DFT results

1. MoIrRuNb [Pmmm, #47], on the lattice of NbRuIrCo: vdW-DF3-opt2 mean density of states in a window of roughly ±0.2 eV centred on E_F 0.915 states/eV per atom, Fermi velocity averaged over the Fermi surface 5.981 10⁵ m/s
2. WHf2S5Te [P3m1]: LDA formation enthalpy -1.13 eV per atom
3. Ga2InN2As [P3m1, #156], at 5 GPa: OFR2 mean density of states in a window of roughly ±0.2 eV centred on E_F 0.086 states/eV per atom
4. ScYSi2 [Amm2, #38], on the lattice of YScGe2: SevenNet-0 (machine-learned potential) lowest ω_opt(Γ) (< 0 if imaginary) 101.5 cm⁻¹
5. In2BaO2 [I41/amd, #141]: mTASK mean density of states in a window of roughly ±0.2 eV centred on E_F 0.497 states/eV per atom
6. Al2La2O2Se3S [Pmc21, #26]: PBEsol hole effective mass m_h* harmonically averaged over directions 0.467 m_e, shear modulus (VRH average) 41.54 GPa, Young's modulus E in the Hill approximation 106.4 GPa, Hill-averaged Poisson ratio 0.281, polycrystalline longitudinal sound velocity 4.957 km/s
7. RuPdCuGa [Pmmm]: PET-OMAD-S (machine-learned potential) bulk modulus B 189 GPa
8. InK2Cl5 [C2, #5], on the lattice of K2InBr5: HSE06 lowest ω_opt(Γ) (< 0 if imaginary) 37.95 cm⁻¹
9. Zn2AuAg3Mg2Ca2 [C2, #5]: r2SCAN formation enthalpy -0.30 eV per atom
10. NiFeCo2Zr2 [C2/m, #12]: r2SCAN density 8.085 g/cm³, ⟨d_NN⟩ 2.569 angstrom, unit-cell parameter a 8.339 angstrom, unit-cell edge length b 4.905 angstrom, cell parameter along the c axis 4.986 angstrom, conventional-cell β 123.3 degrees
11. Zn2HgCdSe4 [Cm, #8], +1% uniaxial strain along [100]: HSE06 (remark: without LO-TO splitting) ω_max(Γ) 205 cm⁻¹
12. Al5Si [Cmmm, #65]: PBEsol mean density of states in a window of roughly ±0.2 eV centred on E_F 0.414 states/eV per atom, isotropically averaged Drude plasma energy 11.20 eV, directionally averaged resistivity–mean free path product 5.572 10⁻¹⁶ Ω m²
13. AgTi2 [I4/mmm, #139]: BEEF-vdW formation enthalpy -0.03 eV per atom [experimental value: formation enthalpy -6.901 kJ/mol (powder, direct synthesis calorimetry)]
14. Mg3Pd2 [P-3m1, #164]: LAK mean density of states in a window of roughly ±0.2 eV centred on E_F 0.370 states/eV per atom
15. Mo3S3Se2Te [P3m1, #156]: r²SCAN+D3(BJ) formation enthalpy -0.79 eV per atom
16. GaAgAu5 [P4/mmm, #123]: PBEsol average volume per atom 17.5 Å³ per atom
17. Tl3H2F [Immm, #71], at 1.5 GPa: HSE06 (remark: without LO-TO splitting) ω_max(Γ) 489 cm⁻¹
18. Ta2Ti2CN3 [Pm], on the lattice of Ta2W2CN3: r2SCAN ⟨d_NN⟩ 2.196 angstrom, average distance from the Ti site to its 6 nearest neighbors 2.213 angstrom
19. PbSnAg2Br6 [Cm, #8], -1% biaxial strain in the (001) plane: HSE06 computed lowest direct band-gap energy E_dir 3.616 eV
20. Na2ScInBr6 [R3]: LDA computed bandgap energy 2.24 eV
21. SrMgSF2 [P4mm]: MS2 formation enthalpy -2.96 eV per atom
22. bismuth oxysulfide (Bi2O2S) [P-3m1, #164], -2% biaxial strain in the (0001) plane: SOGGA11 (remark: without LO-TO splitting) ω_max(Γ) 375 cm⁻¹
23. Zr2RuSi2 [Immm], +0.5% uniaxial strain along [001]: HSE06 average volume per atom 16.6 Å³ per atom
24. Tl2MgSiSe4 [I-42m, #121], +2% biaxial strain in the (001) plane: TASK computed bandgap energy 1.76 eV
25. Au2Ca3 [P-3m1, #164]: WC mean density of states in a window of roughly ±0.2 eV centred on E_F 0.684 states/eV per atom
26. AlZr2Sc [P4/mmm, #123]: PBEsol average volume per atom 20.8 Å³ per atom
27. Mg3BeS4 [P-43m, #215]: BEEF-vdW electron effective mass m* 0.29 m_e
28. Ni4Nb4SiGe3 [I4mm, #107], +1.5% uniaxial strain along [110]: PBEsol average volume per atom 13.9 Å³ per atom
29. half-Heusler PtMgSb [F-43m, #216], +1% biaxial strain in the (110) plane: HSE06 mean density of states in a window of roughly ±0.2 eV centred on E_F 0.349 states/eV per atom, Fermi velocity averaged over the Fermi surface 9.405 10⁵ m/s, strain energy 1.806 meV atom⁻¹, ⟨σ_∥⟩ (tension positive) 1.548 GPa
30. HfSiO4 [I41/amd]: SCAN0 computed bandgap energy 8.24 eV [experimental value: HfSiO4 (amorphous): band gap 6.0 eV]
31. HfZrAl2 [Amm2]: PBEsol intrinsic resistivity at 300 K 31.5 micro-ohm cm
32. MnCN2 [P-6m2], on the lattice of FeCN2: PBEsol ⟨d_NN⟩ 1.458 angstrom, average distance from the Mn site to its 6 nearest neighbors 2.109 angstrom